Q: What does r2SCAN give for Sn₂Ge₅C (space group Cmm2, no. 35)?
A: The DOS near EF (about ±0.4 eV) is 0.134 states/eV per atom and the Γ-point frequency of the computational cell's topmost phonon branch is 493.9 cm^-1.

Q: What does r2SCAN give for ordered In₀.₈Ga₀.₂P (space group I4̄, no. 82) ([100] axis strained uniaxially by -4.5%)?
A: The strain energy is 11.57 meV per atom and the uniaxial stress (+ tensile, − compressive) is -3.188 GPa.

Q: What does PBEsol give for ordered Rb₀.₅Na₀.₅HCl₂ (space group I422, no. 97) (remark: without LO-TO splitting)?
A: The highest optical phonon frequency at Γ is 1007 cm^-1.

Q: What does PBEsol give for SrCu₂O₃ (space group Pmmn, no. 59) ([001] axis strained uniaxially by -1.5%)?
A: The DOS near EF (about ±0.4 eV) is 0.302 states/eV per atom, the strain energy is 0.945 meV per atom and the uniaxial stress (+ tensile, − compressive) is -1.515 GPa.

Q: What does PBEsol give for LiRhS2 (space group P-3m1) (+1.5% shear strain between [0001] and [1-100])?
A: The calculated Eg is 0.76 eV.

Q: What does PBEsol give for Sb2GaP3 (space group R3) (on the lattice of In2GaP3)?
A: The lowest Γ-point phonon frequency excluding acoustic modes (imaginary reported as negative) is -53.96 cm^-1.

Task: estimate the r2SCAN result for rhombohedral double perovskite Ba₂BiTaO₆ (pressure: 15 GPa).
Answer: static k value 40.4

Q: What does r2SCAN give for Sb₂O₂S (space group Pnnm, no. 58)?
A: The ΔEf is -0.93 eV/atom.

Task: estimate the MS0 result for Mg3BN3 (space group P4/mmm) (-1.2% uniaxial strain along [001]).
Answer: volume 10.5 A^3/atom
Experimentally, unstrained Mg3BN3 (P63/mmc) has a volume of 12.46 Å³/atom (diffraction).

Q: What does DD-r2SCANH give for BaSr₂CaTa₂O₉ (space group P3̄m1, no. 164)?
A: The calculated Eg is 5.87 eV.

Q: What does PBEsol give for ordered Mo₀.₅W₀.₅Se₃ (space group P4/n, no. 85) (remark: doubtful: it relaxed to a cell whose proportions differ from the given one's by over 8%)?
A: The effective mass of electrons is 0.31 m_e.

Task: estimate the N12 result for ordered MnGeS₀.₅Te₁.₅ (space group R3m, no. 160) (remark: not the ground state).
Answer: ΔEf 0.05 eV/atom

Task: estimate the LDA result for NiCu (space group I4₁/amd, no. 141) (remark: doubtful: it includes the strain energy of another functional's geometry).
Answer: ΔEf 0.04 eV/atom

Task: estimate the PBEsol result for CuInPd (space group P21/m) (remark: without LO-TO splitting).
Answer: highest optical phonon frequency at Γ 199 cm^-1

Q: What does PBEsol give for AuScO2 (space group R-3m) (remark: doubtful)?
A: The directionally averaged hole effective mass (harmonic mean) is 0.341 m_e.

Task: estimate the SevenNet-l3i5 (machine-learned potential) result for rock salt indium mononitride ([110] axis strained uniaxially by +1.5%).
Answer: lowest Γ-point phonon frequency excluding acoustic modes (imaginary reported as negative) 234.5 cm^-1